At the DFT-PBEsol level, the strontium lead niobium sulfide Sr3Pb3Nb4S16 [C2/m] shows a mean first-shell distance ⟨R⟩ for the Sr site of 3.317 angstrom.

At the DFT-r2SCAN level, the thallium chloride TlCl [Pm-3m] shows a calculated band gap Eg of 2.4 eV. As measured, it has a band gap of 3.2 eV (single crystal, luminescence excitation spectra).

According to DFT-PBEsol, the lanthanum iron scandium oxide La2FeScO6 [P4/mmm] (at 5 GPa) has an a-axis length of 3.905 angstrom, a unit-cell edge length c of 7.684 angstrom, a density of 6.727 g/cm3, an avg. NN distance rNN of 2.063 angstrom, a shortest Fe–neighbor distance in the first coordination shell of 1.829 angstrom and a maximum first-shell bond length around iron of 1.952 angstrom.

According to PET-OMat-S (machine-learned potential), LaRe2SiC [Cmcm] has a V/N of 17 A^3/atom.

According to PET-MAD-S 1.6 (machine-learned potential), SnGe2Si7 [R3m] (+1.5% biaxial strain in the (0001) plane) has a strain energy per atom of 4.985 meV per atom and an average in-plane stress (tensile positive) of 2.401 GPa.

According to GFN1-xTB (tight binding), WMoS2Se2 [Pm] has a calculated Eg (direct) of 1.547 eV. In the lab, WMoS2Se2 (alloy, P63/mmc) shows an optical gap of 1.74 eV (nanostructure, UV-Vis absorbance).

At the DFT-PBE level, PtPdSn8 intermetallic [C222] (-1% uniaxial strain along [100]) shows a near-Fermi-level density of states (DOS, window half-width ≈ 0.2 eV) of 0.350 states/eV per atom, a strain energy per atom of 0.765 meV per atom and a uniaxial stress σ (positive in tension) of -0.937 GPa.

According to DFT (LDA), a two-dimensional structure of indium sulfide InS (+0.8% uniaxial strain in its plane, at right angles to a shortest lattice vector) (remark: doubtful) has a reciprocal of the direction-averaged inverse hole effective mass of 2.477 mₑ.

According to PW91, B2 HfRu [Pm-3m] has a heat of formation of -0.8 eV per atom. When it is measured, the formation enthalpy is -0.9514 eV/atom (calorimetry).

At the PET-MAD-S 1.6 (machine-learned potential) level, Hf2SiN4 [I-42d] shows a V/N of 12 A^3/atom.

According to DFT-PBE, cubic HfO2 [Fm-3m] (at 6 GPa) (remark: doubtful) has a lowest optical phonon frequency at Γ (imaginary shown as negative) of 240.0 cm^-1.

At the revPBE level, the manganese cobalt copper antimonide Mn2CoCuSb2 [P-4m2] (-1.5% biaxial strain in the (100) plane) shows a total magnetic moment per atom of 1.3 μ_B/atom.

According to DFT-PBE, A15 Mo3Os (-1.2% biaxial strain in the (001) plane) has a near-Fermi-level density of states (DOS, window half-width ≈ 0.2 eV) of 0.987 states/eV per atom.

At the GW (G0W0 from PBE) level, In2GaAlO6 [R3] shows a calculated band gap Eg of 3.6 eV.

According to DFT-HSE06, the cesium lithium scandium chloride Cs2LiScCl6 [R-3m] has a calculated Eg (direct) of 5.431 eV.

At the DFT-HSE06 level, S [P3221] (+1.5% uniaxial strain along [1-100]) shows a calculated band gap Eg of 2.8 eV. As measured, unstrained S (orthorhombic, Fddd) has a band gap of 2.6 eV.

According to DFT-r2SCAN, the barium antimonide Ba2Sb [I4/mmm] has a near-Fermi-level density of states (DOS, window half-width ≈ 0.2 eV) of 0.509 states/eV per atom.

According to GFN1-xTB (tight binding), AlB7N8 [Fmm2] (at 2 GPa) has a calculated Eg (direct) of 2.323 eV.

At the DFT-PBEsol level, the indium aluminum arsenide In2Al3As5 [I-4m2] (+2.25% shear strain between [100] and [001]) shows an avg. NN distance rNN of 2.494 angstrom, a shortest Al–neighbor distance in the first coordination shell of 2.461 angstrom and a maximum first-shell bond length around aluminum of 2.493 angstrom.

According to DFT-PBEsol, the hafnium molybdenum titanium oxide Hf2MoTiO8 [P-4m2] has a V/N of 10 A^3/atom.

At the DFT-PBEsol level, laffittite (AgHgAsS3) (-3% biaxial strain in the (001) plane) shows a conduction-band effective mass of 0.81 mₑ.

At the PBE+D3(BJ) level, W3MoS8 [Imm2] (+0.8% biaxial strain in the (010) plane) (remark: doubtful) shows a conduction-band effective mass of 0.58 mₑ.

At the PET-OMAD-S (machine-learned potential) level, hexagonal-diamond Ge (-0.75% uniaxial strain along [11-20]) shows a V/N of 23 A^3/atom. In the lab, unstrained Ge (Fd-3m) shows a volume of 22.63 Å³/atom (298 K, diffraction).

At the DFT-PBEsol level, the manganese sulfide MnS2 [Pa-3] (spins alternating (111) planes) shows a density of 4.901 g/cm3 and an avg. NN distance rNN of 2.258 angstrom. When MnS2 (hauerite, Pa-3) is measured, the density is 3.4816 g/cm³ (X-ray).

According to DFT-PBEsol, BaZrSi2O7 [Imma] has a conduction-band effective mass of 0.88 mₑ.

According to DFT-PBE, TiRh intermetallic [P4/mmm] (-1% biaxial strain in the (110) plane) has a V/N of 15 A^3/atom. In experiments on unstrained TiRh (P4/mmm), the volume is 14.60 Å³/atom (diffraction).

According to HSE06@PBE, MgCd2STe2 [Imm2] (+1% biaxial strain in the (100) plane) has a calculated band gap Eg of 1.4 eV.

According to DFT-PBEsol, the strontium hafnium titanium oxide Sr3HfTi2O9 [P4/mmm] (at 7.5 GPa) has a conduction-band effective mass of 0.58 mₑ.

According to WC, TiCoAgAl intermetallic [P4mm] (-3.6% biaxial strain in the (001) plane, other dimensions held) has a near-Fermi-level density of states (DOS, window half-width ≈ 0.2 eV) of 0.841 states/eV per atom, a ⟨vF⟩ of 2.554 10⁵ m/s, a strain energy per atom of 41.28 meV per atom and an average in-plane stress (tensile positive) of -13.66 GPa.

At the DFT-PBEsol level, the tungsten molybdenum nitride W4MoN5 [P-6m2] (-1% biaxial strain in the (0001) plane) shows an a-axis length of 2.817 angstrom, a unit-cell edge length c of 14.46 angstrom, a density of 15.06 g/cm3, an avg. NN distance rNN of 2.165 angstrom, a shortest N–neighbor distance in the first coordination shell of 2.142 angstrom and a maximum first-shell bond length around nitrogen of 2.203 angstrom.

According to PBE+U, FeNO4 [Cmcm] has a V/N of 10 A^3/atom.

According to DFT-PBE, wurtzite AlN [P63mc] has a calculated band gap Eg of 4.2 eV. Experimentally, it has a band gap of 6.2 eV (2H, direct).